Computed values

* C₄H₅N₃O₅ [P1̄, no. 2], -2.4% biaxial strain in the (001) plane: r2SCAN+D3(BJ) average volume per atom 9.2 Å³/atom; vs observed: unstrained C4H5N3O5 (P-1): volume 9.84 Å³/atom (170 K, diffraction)
* NbPt₂ [Fd3̄m, no. 227]: vdW-DF average volume per atom 17.4 Å³/atom; vs observed: NbPt2 (Immm): volume 15.60 Å³/atom (diffraction)
* Sc₂FeRu₃C₂P₂ [Cm, no. 8], +0.8% biaxial strain in the (100) plane: PET-MAD-S 1.6 (machine-learned potential) average volume per atom 13.4 Å³/atom
* Rh₆CuNiAl₄ [I4/mmm, no. 139], +2.4% biaxial strain in the (001) plane: GGA-PBEsol average volume per atom 13.2 Å³/atom
* Cd₅MgSe₄Te₂ [P3m1, no. 156], +1.6% uniaxial strain along [11-20]: HSE average volume per atom 30.7 Å³/atom
* cubic perovskite SrTaO3 [Pm-3m], +3% biaxial strain in the (110) plane: GGA-PBEsol average volume per atom 13.4 Å³/atom
* Nb4InSnC2 [P-6m2]: r2SCAN+SOC average volume per atom 15.9 Å³/atom
* MoCo5 [Cmmm], +3% biaxial strain in the (100) plane: MACE-MPA-0 (machine-learned potential) average volume per atom 11.7 Å³/atom
* La₂Fe₂SiGe₃ [P1, no. 1]: PET-OMat-S (machine-learned potential) average volume per atom 19.2 Å³/atom
* Cr₄Al₁₁ [P1̄, no. 2]: SOGGA (remark: doubtful: the cell's symmetry or starting geometry may have kept it from a lower structure) average volume per atom 14.3 Å³/atom
* SrCuMnGe₂ [I4̄m2, no. 119], +3% uniaxial strain along [001]: HSE (remark: doubtful) average volume per atom 20.3 Å³/atom
* Cu₄SnGeTe₆ [Cm, no. 8], +1% uniaxial strain along [010]: r²SCAN average volume per atom 27.9 Å³/atom
* LiAgC₂ [P6̄m2, no. 187]: WC average volume per atom 16.0 Å³/atom
* PtLi8 [I4/mmm]: SOGGA11 average volume per atom 14.7 Å³/atom
* rutile MoO₂, +0.75% biaxial strain in the (110) plane: PET-OMat-S (machine-learned potential) average volume per atom 12.1 Å³/atom; vs observed: unstrained MoO2 (P42/mnm): volume 11.02 Å³/atom (diffraction)
* BaTiTe₃ [P3m1, no. 156]: PBEsol+U average volume per atom 32.8 Å³/atom